First-principles data

formula; space group; case; experiment; theory; remark; result
Ge2SiN4; I-42d; uniaxial strain ε = +1.5% along [100]; -; DFT (PBE); -; "strain energy 1.382 meV/atom; longitudinal stress in uniaxial tension (+) or compression (−) 2.800 GPa"
GaAlO3; Cm; under biaxial strain of +2.25% in the (001) plane, other dimensions fixed; -; DFT (PBEsol); -; "average nearest-neighbor distance 1.846 angstrom; min. Al–1NN distance 1.790 angstrom; first-shell Al bond distance (max.) 2.046 angstrom"
rutile TiO2; P42/mnm; -; volume = 10.40 Å³/atom (diffraction); DFT (LDA); -; V/N 10 A^3/atom
InGaO3; R-3; under 4 GPa pressure; -; DFT (PBEsol); -; "a 5.213 angstrom; c-axis length 13.99 angstrom; density ρ 7.038 g/cc; average nearest-neighbor distance 1.975 angstrom; min. Ga–1NN distance 1.944 angstrom; first-shell Ga bond distance (max.) 2.059 angstrom"
Pt3In3Sn2; Pm; -; -; PET-OMat-S (machine-learned potential); -; ΔHf -0.3 eV/atom
L12 PtCu3; -; -; -; DFT (PBE); -; density of states N(E) averaged over approximately EF ± 0.2 eV 0.435 states/eV per atom
NaAu2; Fd-3m; under 2.5 GPa pressure; -; MACE-MPA-0 (machine-learned potential); -; "VRH shear modulus G 26.23 GPa; E_VRH 70.10 GPa; C11 95.21 GPa; C12 59.50 GPa; C44 33.94 GPa; ν (Hill average) 0.336"
Cr3Pd5Cu4; Pmmn; -; -; DFT (PBE); -; total magnetic moment per atom 0.0 μB per atom
ZnSnO2; P4mm; under 1.5 GPa pressure; -; PBE+D2; -; conduction-band effective mass 0.50 m_0
BaCuF4; Cmc21; -1.5% (001) biaxial strain; BaCuF4 (Cmc21): a = 4.476, b = 13.972, c = 5.551 Å (on the paper's own axes); DFT (PBE); -; "a 4.234 angstrom; lattice parameter b 14.42 angstrom; c-axis length 5.910 angstrom; density ρ 5.095 g/cc; average nearest-neighbor distance 2.115 angstrom; min. Cu–1NN distance 1.969 angstrom"
Pd2AuAg; Fm-3m; -; -; DFT (LDA); -; bulk modulus B0 189 GPa
TaVS5; Pm; under 0.5 GPa pressure; -; DFT (LDA); -; density of states N(E) averaged over approximately EF ± 0.2 eV 0.650 states/eV per atom
InAs; Pmmn; -; InAs (zincblende, F-43m): band gap = 0.35 eV (298 K, direct); HSE03; -; calculated band gap Eg 0.0 eV
lithium niobite (LiNbO2); -; under 4.5 GPa pressure; LiNbO2 (P63/mmc) at ambient pressure: volume = 9.66 Å³/atom (diffraction); DFT (LDA); -; V/N 9 A^3/atom
NaMg14Nb; P-6m2; -; -; DFT (PBEsol); -; V/N 22 A^3/atom
orthorhombic dicobalt phosphide; -; -; -; vdW-DF-C09; doubtful; density of states N(E) averaged over approximately EF ± 0.4 eV 0.924 states/eV per atom
3C-silicon carbide; F-43m; -; volume = 10.35 Å³/atom (diffraction); DFT (PBEsol); -; V/N 10 A^3/atom
TlSe (thallium monoselenide); P63/mmc; +1% (0001) biaxial strain; -; rSCAN; doubtful; strain energy 1.032 meV/atom
CsPbF3; I4/mcm; -; -; DFT (PBE); -; ΔHf -2.5 eV/atom
Zr2TiMoS8; P2/m; +2% uniaxial strain along [100]; -; rev-vdW-DF2; -; calculated band gap Eg 0.0 eV
Sn2GeSe6; -; sheet, +6% biaxial strain in its plane; -; DFT (PBEsol); -; calculated minimum direct band gap 0.725 eV
Mo6CoIr; Pm-3; -; -; PW91; -; "density of states N(E) averaged over approximately EF ± 0.2 eV 1.250 states/eV per atom; spin polarisation near the Fermi level -10.77 %; largest single-site spin moment (m_max) 1.123 Bohr magnetons"
ordered In0.5Al0.5P; P-4m2; +2% (001) biaxial strain; -; rVV10; -; "strain energy 5.774 meV/atom; average in-plane stress (tensile positive) 1.915 GPa"
InTe (indium monotelluride); R3m; -; InTe (I4/mcm): band gap = 0.22 eV (polycrystal, optical absorption); HSE06@PBE; -; calculated band gap Eg 0.7 eV
FeCo3Si4; R3; -; -; DFT (PBE); -; total magnetic moment per atom 0.1 μB per atom
TiRu2Al; P4/mmm; -; -; DFT (PBEsol); -; "density of states N(E) averaged over approximately EF ± 0.2 eV 0.627 states/eV per atom; average vF 3.874 10⁵ m/s"
ordered Ga0.5Al0.5As0.5Sb0.5; Pmm2; same cell size and shape as GaAlPSb; -; DFT (PBEsol); -; bulk modulus B0 78 GPa
RbVCrO6; Imma; under 6 GPa pressure; -; B3LYP; -; calculated band gap Eg 1.9 eV
GaBP2; P3m1; -; -; DFT (PBE); -; bulk modulus B0 103 GPa
Ni2AgSn; Fm-3m; uniaxial strain ε = +1.5% along [111]; -; MS2; -; "density of states N(E) averaged over approximately EF ± 0.2 eV 0.529 states/eV per atom; average vF 6.609 10⁵ m/s"
Al3V2As3; R32; FM; -; DFT (PBE); -; "density of states N(E) averaged over approximately EF ± 0.2 eV 0.532 states/eV per atom; spin polarisation near the Fermi level -40.21 %; largest single-site spin moment (m_max) 1.118 Bohr magnetons"
ordered Hf0.75Zr0.25O2; I-42m; ε = -3% along [001], all other strain components zero; -; DFT (PBEsol); doubtful; reciprocal of the direction-averaged inverse hole effective mass 1.481 m_0